Simulation summary

## ordered Ta5Mo0.5W0.5 (#2)
r2SCAN results
atomic volume: 18 Å³ per atom

## ordered GaTe0.75Se0.25 (#156)
optPBE-vdW results
atomic volume: 31 Å³ per atom

## SrC2N2Se2 (#15)
LDA results
atomic volume: 19 Å³ per atom

## TiNbMoZn (#99)
PET-OMat-S (machine-learned potential) results
atomic volume: 16 Å³ per atom

## WPt8 (#139)
PBEsol results
atomic volume: 15 Å³ per atom

## ordered Cd0.75Hg0.25S0.5Se0.5 (#160)
Stillinger-Weber (force field) results
atomic volume: 26 Å³ per atom

## TaCuCo4 (#216)
HSE06 results
atomic volume: 13 Å³ per atom

## SnAs2Te4 (#166)
rVV10 results
atomic volume: 31 Å³ per atom

## Ge2MnTe4 (#12)
HSE06 results
atomic volume: 28 Å³ per atom

## Cu3Sb (copper(I) antimonide) (#139)
PBEsol results
atomic volume: 14 Å³ per atom

## Mg5HgO6 (P-6m2)
r2SCAN results
atomic volume: 12 Å³ per atom

## Ti3Ga (#223)
HISS results
atomic volume: 16 Å³ per atom
lab value: Ti3Ga (P63/mmc): volume = 16.54 Å³/atom (diffraction)